Calculated properties

KNa3Pd10P20 in P-1 was studied in r2SCAN, where its formation energy per atom equals -0.5 eV/atom. RuOs in P-6m2 (face: (0 0 1)) was studied in r2SCAN, where its {0001} Wulff area fraction equals 17 %. Within r2SCAN, CePmN2 in R-3m is found to have a bulk modulus B of 136 GPa. Within r2SCAN+rVV10, Ba2Bi2O5 in P21/c is found to have a formation energy per atom of -2.2 eV/atom. Within r2SCAN, chalcopyrite ZnGeP2 in I-42d is found to have a density of 4.17 g cm⁻³, an E_compound − E_competing phases of -42 meV atom⁻¹ and an E_coh per atom of 3.32 eV/atom. Measurements on it find a density of 4.17 g/cm³ (chalcopyrite). Within RPBE, the RhPdP (210) surface in Pnma is found to have an E_ads(H) from RPBE of -0.44 eV, an E_ads(S) from RPBE of -1.14 eV and a ΔE_H* − ΔE_S* (RPBE) of 0.70 eV. Within r2SCAN, LiMg7Sn3VO16 in P2 is found to have a density of 4.44 g cm⁻³, an E_compound − E_competing phases of 53 meV atom⁻¹ and an E_coh per atom of 5.14 eV/atom. Within r2SCAN, K2CdO2 in Pbcn is found to have a cell volume per atom of 19 A^3/atom. Experiment gives it a volume of 19.20 Å³/atom (diffraction). the ZnAl (10-14) surface in R-3m (slab: large) was studied in r2SCAN, where its Ead of Cl using r²SCAN equals -1.32 eV. Within r2SCAN, CaY12Zr2MoO24 in P-1 (remark: the magnetic order is undecided) is found to have a magnetization M of 0.1 μB/atom. Within r2SCAN, the sulvanite Cu3VS4 (311) surface (remark: may be polar) is found to have a surface energy of 0.7 J m⁻². MgFe2O3 in P-1 was studied in r2SCAN+U, where its calculated VBM–CBM gap equals 2.1 eV. Within r2SCAN, Co7Ge2Si16 in R-3m is found to have a density of 4.90 g cm⁻³, an E_compound − E_competing phases of 38 meV atom⁻¹, an E_coh per atom of 4.92 eV/atom and a total DOS at the Fermi energy of 0.26 per eV per atom. Within r2SCAN+rVV10, Al12O17 in Cmcm is found to have a formation energy per atom of -3.2 eV/atom. K2SnCl4·H2O in Pnma was studied in r2SCAN+rVV10, where its density equals 2.70 g cm⁻³, its E_compound − E_competing phases equals 34 meV atom⁻¹ and its E_coh per atom equals 3.40 eV/atom. Within r2SCAN, Sm2RuGe in Amm2 (remark: 4f moments left out) is found to have a magnetization M of 0.0 μB/atom. Bi2HgO4 in P21/c was studied in r2SCAN+rVV10, where its formation energy per atom equals -1.0 eV/atom. Within r2SCAN, the (110) surface of Ba3GaO in Pm-3m is found to have a workfunction of 2.1 eV. Cd15SnGe8Si8P32 in P-4 was studied in r2SCANh, where its calculated VBM–CBM gap equals 0.5 eV. Sr2CuPaO6 in P21/c was studied in r2SCAN, where its weight fraction released as O2 in the first step equals 1.4 %. Within r2SCAN, the Ti3TaO3N (010) surface in Pmm2 is found to have a surface energy of 2.0 J m⁻². the Ta8Nb8InSe6S (001) surface in P4mm was studied in r2SCAN+rVV10, where its surface energy equals 0.4 J m⁻². Within r2SCAN, HgZnSi2As4 in I-4 is found to have a magnetization M of 0.0 μB/atom. The (010) surface of Mg17Sb4Te11 in Imm2 was studied in r2SCAN+rVV10, where its surface energy equals 0.4 J m⁻².